[optB86b-vdW+SOC] cubic Laves phase PuNi2 (remark: doubtful: the average over energy may be far from the value at the Fermi level itself, and can even change the other way): density of states within about 0.2 eV of the Fermi level = 2.048 states/eV per atom
[rev-vdW-DF2] VTe2 (vanadium telluride) in P63mc, no. 186, biaxially strained by +2.25% in the (0001) plane (remark: doubtful: the average over energy may be far from the value at the Fermi level itself, and can even change the other way): density of states within about 0.2 eV of the Fermi level = 0.794 states/eV per atom
[DFT (LDA)] Ta2MoSe4Te2 in P3m1, no. 156, (0001) in-plane biaxial strain of +4.5%, no out-of-plane cell relaxation: density of states within about 0.2 eV of the Fermi level = 0.679 states/eV per atom
[DFT-HSE06] intermetallic Ag3Cu5 in P2/m, no. 10 (remark: doubtful: the k-mesh, or the interpolation on it, may be too coarse): density of states within about 0.2 eV of the Fermi level = 0.217 states/eV per atom
[LAK] LaIr2GeSi in I4mm, no. 107: density of states within about 0.2 eV of the Fermi level = 0.304 states/eV per atom
[DFT-r2SCAN] intermetallic W2CoAl3 in R-3m, no. 166, (0001) in-plane biaxial strain of +3%, no out-of-plane cell relaxation: density of states within about 0.2 eV of the Fermi level = 0.297 states/eV per atom, energy relative to the unstrained cell = 34.42 meV/atom, mean in-plane stress, positive in tension = 12.82 GPa
[DFT (LDA)] intermetallic Be5Fe in F-43m, no. 216: density of states within about 0.2 eV of the Fermi level = 0.555 states/eV per atom, spin polarisation near the Fermi level = -37.54 %, largest spin moment on one atom = 1.013 μB, magnetocrystalline anisotropy (positive for an easy axis) = 0.000 meV/atom, magnetocrystalline anisotropy per volume (positive for an easy axis) = 0.000 MJ/m³, orbital moment of the most magnetic element = 0.098 μB
[LAK] intermetallic WCo2Zn in P4/mmm, no. 123, biaxially strained by -0.8% in the (001) plane: density of states within about 0.2 eV of the Fermi level = 0.582 states/eV per atom, mean Fermi velocity = 4.857 10⁵ m/s
[DFT-PBEsol] NiAgCuAl5 in P3m1: density of states within about 0.2 eV of the Fermi level = 0.286 states/eV per atom
[optB88-vdW] intermetallic Ti2V3Mo in R-3m, no. 166: density of states within about 0.2 eV of the Fermi level = 1.690 states/eV per atom
[DFT-PBEsol] Cr3Au in Pm-3n: density of states within about 0.2 eV of the Fermi level = 1.134 states/eV per atom
[DFT-r2SCAN] TiCoPtAl in Pmma, +1.5% uniaxial strain along [010]: density of states within about 0.2 eV of the Fermi level = 0.644 states/eV per atom, energy relative to the unstrained cell = 1.250 meV/atom, uniaxial stress, positive in tension = 1.766 GPa
[DFT-PBEsol] intermetallic Mn3Co3Pt2Ni2 in P4mm, no. 99: density of states within about 0.2 eV of the Fermi level = 1.079 states/eV per atom, spin polarisation near the Fermi level = -36.79 %, largest spin moment on one atom = 3.492 μB
[DFT-PBEsol] intermetallic TiWRu3Co3 in P-4m2, no. 115, biaxially strained by +1% in the (100) plane: density of states within about 0.2 eV of the Fermi level = 1.092 states/eV per atom, energy relative to the unstrained cell = 2.462 meV/atom, mean in-plane stress, positive in tension = 3.100 GPa
[DFT-PBEsol] CsTlTaCl6 (cesium thallium tantalum chloride) in P3m1, no. 156, biaxially strained by -1.5% in the (0001) plane: density of states within about 0.2 eV of the Fermi level = 0.957 states/eV per atom, energy relative to the unstrained cell = 1.709 meV/atom, mean in-plane stress, positive in tension = -0.672 GPa
[optB86b-vdW] intermetallic MoFeIr2 in P4/mmm, no. 123, uniaxial strain ∥ [001]: +2.4%, transverse dimensions constant: density of states within about 0.2 eV of the Fermi level = 0.773 states/eV per atom, mean Fermi velocity = 3.914 10⁵ m/s, energy relative to the unstrained cell = 12.40 meV/atom, uniaxial stress, positive in tension = 12.03 GPa
[DFT-r2SCAN] Sr2RhFeSi2 (strontium rhodium iron silicide) in P-4m2, no. 115: density of states within about 0.2 eV of the Fermi level = 0.703 states/eV per atom
[DFT-PBEsol] CoFe2Se4 (cobalt iron selenide) in C2/m, no. 12: density of states within about 0.2 eV of the Fermi level = 0.841 states/eV per atom, spin polarisation near the Fermi level = -19.95 %, shear modulus (Hill average) = 55.57 GPa, Young's modulus (Hill average) = 139.6 GPa, largest spin moment on one atom = 1.111 μB, Poisson's ratio (Hill average) = 0.256
[LAK] NiPt2Ge2 (nickel platinum germanide) in P4/mbm, no. 127, pressurized to 5 GPa: density of states within about 0.2 eV of the Fermi level = 0.196 states/eV per atom
[rVV10] intermetallic UAu2 in Cmcm, no. 63: density of states within about 0.2 eV of the Fermi level = 1.993 states/eV per atom, spin polarisation near the Fermi level = 66.12 %, largest spin moment on one atom = 2.221 μB; vs measured: UAu2 (P6/mmm): ordered moment = 1 μB (for U, 2 K, magnetometry and neutron diffraction)
[MGGAC] intermetallic NbCu3 in Pm-3m, no. 221: density of states within about 0.2 eV of the Fermi level = 1.593 states/eV per atom, mean Fermi velocity = 2.015 10⁵ m/s
[DFT-r2SCAN] intermetallic HfMnRhFe in F-43m, no. 216: density of states within about 0.2 eV of the Fermi level = 0.985 states/eV per atom, mean Fermi velocity = 2.351 10⁵ m/s, spin polarisation near the Fermi level = -68.49 %, largest spin moment on one atom = 3.680 μB
[rVV10] TiMoReS6 (titanium molybdenum rhenium sulfide) in P3m1, no. 156, keeping the TiMoReSe6 lattice (remark: doubtful): density of states within about 0.2 eV of the Fermi level = 0.496 states/eV per atom, spin polarisation near the Fermi level = 15.90 %, largest spin moment on one atom = 0.087 μB
[vdW-DF-cx] W3Pt in Pm-3n, -1% biaxial strain in the (001) plane: density of states within about 0.2 eV of the Fermi level = 0.896 states/eV per atom